First-principles data

crystal	symmetry	system	functional	remark	result	experiment
HfTiRu₂	Fm-3m	biaxially strained by -1.2% in the (001) plane	rSCAN	-	density of electronic states g(E) within roughly 0.2 eV on either side of the Fermi level 0.195 states/eV per atom; mean carrier speed at the Fermi energy 5.071 10⁵ m/s	-
BeZn₄S₃Se₂	R3m	-	DSH	-	theoretical min. direct gap 3.345 eV	-
LaPdInGa₂	I-4m2	-	DFT (PBEsol)	-	atomic volume 20.4 Å³/atom	-
LaCo₃Pd₂	Cmmm	[010] axis strained uniaxially by -2%	HISS	-	atomic volume 17.5 Å³/atom	-
Ru5Ni	P-6m2	-	r2SCAN meta-GGA	without LO-TO splitting	maximum zone-center phonon frequency (no LO-TO splitting) 267 cm-1	-
InCu₂Sn₄	R-3m	biaxially strained by +2% in the (11-20) plane, cell otherwise fixed	DFT (PBEsol)	-	density of electronic states g(E) within roughly 0.2 eV on either side of the Fermi level 0.406 states/eV per atom; energy difference ΔE with respect to the unstrained lattice 7.241 meV/atom; average in-plane normal stress (+ tensile, − compressive) 2.461 GPa	-
NbMo₃	P4₂/mmc	-	HSEsol+SOC	-	density of electronic states g(E) within roughly 0.2 eV on either side of the Fermi level 0.558 states/eV per atom	-
WZrS2Se2	P3m1	-	DFT-LDA	-	density of electronic states g(E) within roughly 0.2 eV on either side of the Fermi level 0.291 states/eV per atom	-
TaNiCo₄	F-43m	-	DFT (PBEsol)	-	atomic volume 11.4 Å³/atom	-
LaPbSbO₆	P312	-	DD-r2SCANH	-	theoretical band gap 4.70 eV	-
rock-salt AlN	-	[111] axis strained uniaxially by -0.8%	r2SCAN meta-GGA	-	lattice constant a 4.025 Å; ρ_calc 4.176 g/cm^3; average nearest-neighbor distance ⟨d_NN⟩ 2.012 Å; minimum first-shell coordination distance d_min of Al 2.012 Å; longest Al–X distance (X = first-shell neighbor) 2.012 Å; mean lateral strain ε_lat 0.055 %	unstrained AlN (Fm-3m): a = 4.045 Å (powder); unstrained AlN (hexagonal, P63mc): density = 3.26 g/cm³ (theoretical)
Ag₃Au₃H₄F₂	Cm	-	r2SCAN meta-GGA	-	atomic volume 13.8 Å³/atom	-
VH₄O₂BrCl	Cm	-	DFT-LDA	not the ground state	largest atomic spin magnetic moment 3.053 μ_B	-
La2AgNiSb2	P-6m2	-	PET-OMat-S (machine-learned potential)	-	VRH shear modulus G 31.61 GPa; E_Hill 82.43 GPa; elastic constant C11 126.6 GPa; elastic constant C12 69.63 GPa; elastic constant C13 47.74 GPa; elastic constant C33 77.89 GPa	-
Hf₃SSe₅	P3m1	-	r2SCAN+D3(BJ)	-	atomic volume 24.8 Å³/atom	-
SrLuZn2Si2	P-3m1	on the lattice of SrLaZn2Si2	HSE12s	-	theoretical band gap 0.00 eV	-
K₂CaH₃F	Immm	biaxially strained by +0.5% in the (001) plane	HSE06 hybrid DFT	-	theoretical min. direct gap 4.514 eV; energy difference ΔE with respect to the unstrained lattice 0.199 meV/atom; average in-plane normal stress (+ tensile, − compressive) 0.323 GPa	-
Pt₃Au₂	R-3m	shear strain of +3% between the [11-20] and [0001] directions	MACE-MPA-0 (machine-learned potential)	-	lowest optical phonon frequency at Γ (imaginary shown as negative) 29.49 cm-1	-
SrCaLa₄In₂N₂	I4/mmm	[110] axis strained uniaxially by +3.6%	optB86b-vdW	-	density of electronic states g(E) within roughly 0.2 eV on either side of the Fermi level 0.511 states/eV per atom; energy difference ΔE with respect to the unstrained lattice 10.50 meV/atom; applied uniaxial stress (σ > 0 for tension) 3.521 GPa	-
TaWMoC3	R3	-	vdW-DF2	-	formation energy per atom -0.15 eV per atom	-
CaO₄Br₂	Ccce	-	rVV10	-	bulk modulus B_0 37 GPa	-
PbSi₃CGe₃	R3m	-	HSE12	-	atomic volume 20.4 Å³/atom	-
TaNi2B2	I4/mmm	-	PBEsol+DMFT	-	largest long-lived d-shell local moment in the paramagnetic state 0.093 μ_B; largest instantaneous d-electron local moment 1.067 μ_B; quasiparticle mass enhancement 1/Z 1.228	-
PbSn₄SeTe₄	I4mm	biaxially strained by +3% in the (100) plane	DFT-LDA	-	energy difference ΔE with respect to the unstrained lattice 11.52 meV/atom; average in-plane normal stress (+ tensile, − compressive) 1.892 GPa	-